Calculated properties

(110)-oriented tetragonal ScYN<sub>2</sub> surface in P4/mmm, slab thickness = 7.0 Å | vdW-DF-C09 | electron affinity: 2.96 eV
zinc-blende BP | GW (G0W0 from PBE) | calculated VBM–CBM gap: 1.92 eV; vs observed: band gap = 2.0 eV (adamantine, 300 K)
TaSe2 in P63/mmc | PBE+D3(BJ) | average volume per atom: 21.4 Å^3/atom; vs observed: volume = 21.58 Å³/atom (diffraction)
La4Ti3O12 in R-3, neutral H interstitial, 38-atom cell | r2SCAN (remark: doubtful: the moment doesn't fit the electron count, so bands are partly filled on this k-mesh) | net spin magnetic moment per cell: 0.502 μ_B | largest local magnetic moment (spin contribution): 0.195 μ_B
MgPb in C2/m, (100) surface, 11.0 Å film | vdW-DF2 | calculated VBM–CBM gap: 0.00 eV
SiGe7 in P-43m | GFN1-xTB (tight binding) | calculated occupied-unoccupied gap: 0.194 eV
(10-10)-oriented hexagonal CuH surface in P6<sub>3</sub>mc, slab thickness = 7.3 Å | PBEsol | calculated VBM–CBM gap: 0.33 eV
rhombohedral Hg<sub>2</sub>AsI in R3m, two-dimensional crystal, 1 monolayer | PBE+D3(BJ) | ΔE<sub>f</sub>: -0.04 eV/atom